* AlGaPbTe₄ in No. 125: revTPSS (remark: doubtful: it includes the strain energy of another functional's geometry) formation energy -0.39 eV atom⁻¹
* AlGaIn₃N₅ in No. 160, (10-10) biaxial strain, ε = +3%: GGA-PBEsol energy difference ΔE with respect to the unstrained lattice 20.64 meV per atom, average in-plane stress (tensile positive) 7.875 GPa
* ordered Ga₀.₅Al₀.₅As in No. 156, +1.5% (0001) biaxial strain, out-of-plane dimension fixed: r²SCAN energy difference ΔE with respect to the unstrained lattice 5.659 meV per atom, average in-plane stress (tensile positive) 2.630 GPa
* SnCaBa₂Te₄ in No. 10: r²SCAN formation energy -1.56 eV atom⁻¹
* 2H-SiC in P63mc, +3.6% shear strain between [11-20] and [1-100]: GFN1-xTB (tight binding) (remark: without LO-TO splitting) maximum zone-center phonon frequency (no LO-TO splitting) 713 1/cm [measured: unstrained SiC (3-layer polytype, F-43m): highest zone-centre phonon 795 cm⁻¹ (Raman)]
* Ti₂ZrB₆ in No. 166, with the lattice vectors of Ti₂GaB₆: LDA N(E) within ~0.2 eV of EF 0.131 states/eV per atom
* Bi3AsS3Te3 in Pm, on the lattice of Bi3SbS3Te3: r2SCAN+D3(BJ) lowest zone-center optical phonon frequency (negative if imaginary) -161.0 1/cm
* TaNb3C2As2 in P3m1: r2SCAN+SOC N(E) within ~0.2 eV of EF 0.324 states/eV per atom